Computed values

Cu7Rh (P-6m2) (under 5 GPa) was studied in DFT-LDA, where its electronic DOS in a window of about ±0.2 eV centered on the Fermi energy equals 0.394 states/eV per atom.
CuCs2Te2 (C2/m) was studied in DFT (PBEsol), where its V/N equals 37.0 A^3/atom.
Within DFT (PBEsol), V2ZrTaW4Si4 (Amm2) is found to have an electronic DOS in a window of about ±0.4 eV centered on the Fermi energy of 0.781 states/eV per atom, a GH of 119.2 GPa, an aggregate Young's modulus Y (VRH) of 306.1 GPa, a Poisson's ratio (Voigt–Reuss–Hill average) of 0.284, a longitudinal sound velocity vl (polycrystalline) of 5.851 km s⁻¹ and a transverse elastic wave velocity in the polycrystal of 3.215 km s⁻¹.
NbTl2O3F (I4mm) (uniaxial strain ∥ [100]: -1%) was studied in HSE06 hybrid DFT, where its theoretical Eg equals 2.91 eV.
Pd2AuIn (P42/mmc) was studied in PET-OMat-S (machine-learned potential), where its ΔEf equals -0.38 eV atom⁻¹.
Within rVV10, Al4NiCo3 (P3m1) is found to have a bulk modulus K of 127 GPa.
Within HISS, Au3ZrSr2Sb4 (P-4m2) is found to have an electronic DOS in a window of about ±0.2 eV centered on the Fermi energy of 0.378 states/eV per atom.
Within TM, Ru7Ir (Fm-3m) ([110], [001] shear strain component = +2.25%) is found to have an electronic DOS in a window of about ±0.2 eV centered on the Fermi energy of 1.005 states/eV per atom.
Al2B3As3Sb2 (Imm2) (uniaxial strain ∥ [010]: +2%) was studied in r2SCAN meta-GGA, where its distance from Al to its farthest first-shell neighbor equals 2.582 Å and its average lateral strain equals -0.467 %.
Within vdW-DF3-opt1, Ti2VAu (P4/mmm) is found to have a V/N of 15.5 A^3/atom.
Within rev-vdW-DF2, SnPtSe3 (P-1) (ordered, space group P-1) (remark: doubtful: two programs disagree under rev-vdW-DF2) is found to have an energy relative to the ordered C2/m structure of -60.88 meV/atom.
Within r2SCAN meta-GGA, zinc monosulfide (ZnS) (P3m1) (biaxial ε∥ = -2.4%, (11-20) plane) is found to have a strain perpendicular to the (11-20) plane of 2.042 %.
Sn3Ge3Se5Te (P4mm) (biaxial ε∥ = -1.6%, (001) plane) was studied in DFT (PBEsol), where its energy difference ΔE with respect to the unstrained lattice equals 7.072 meV/atom and its ⟨σ∥⟩ (tension positive) equals -2.834 GPa.
Within DFT (PBEsol), SnGaLiSe4 (I-4) is found to have a theoretical Eg of 1.22 eV.
ZnCa (Pm-3m) was studied in HSE06 hybrid DFT, where its electronic DOS in a window of about ±0.4 eV centered on the Fermi energy equals 0.516 states/eV per atom.
IrCr2 (Fd-3m) (biaxial ε∥ = +1%, (001) plane) was studied in HSE06 hybrid DFT, where its V/N equals 12.1 A^3/atom.
Within SCAN, HfTi2N3 (C2/m) is found to have an electronic DOS in a window of about ±0.4 eV centered on the Fermi energy of 0.383 states/eV per atom.
Within optPBE-vdW, ZnHg2STe2 (I-4m2) is found to have a minimum optical phonon frequency ω_min at the Γ point (imaginary modes negative) of 21.78 cm⁻¹.
VRbN2 (Fd-3m) (using the CsVN2 cell parameters) was studied in r2SCAN meta-GGA, where its GH equals 40.72 GPa, its aggregate Young's modulus Y (VRH) equals 107.9 GPa, its elastic constant C11 equals 137.4 GPa, its elastic constant C12 equals 85.23 GPa and its elastic constant C44 equals 54.88 GPa.
Within SOGGA11, Zr6MnSn2 (P-62m) is found to have a V/N of 22.2 A^3/atom.
Within PET-OMat-S (machine-learned potential), gadolinium copper oxide (Gd2CuO4) (I4/mmm) (under 8 GPa) is found to have a V/N of 12.4 A^3/atom. Experimentally, Gd2CuO4 (I4/mmm) at ambient pressure has a volume of 12.75 Å³/atom (diffraction).
Within DFT (PBEsol), Hf3Si5C8 (P3m1) is found to have a theoretical Eg^dir of 1.093 eV.
MoSc2S (R-3m) was studied in HSE06 hybrid DFT (remark: doubtful: the cell is unstable against strain in DFT), where its elastic constant C11 equals 127.9 GPa, its elastic constant C12 equals 127.0 GPa, its elastic constant C13 equals 60.27 GPa, its elastic constant C33 equals 203.8 GPa and its elastic constant C44 equals 54.12 GPa.
Within DFT-LDA, Ni4B (R-3m) is found to have a magnetic moment of 0.07 μ_B/atom.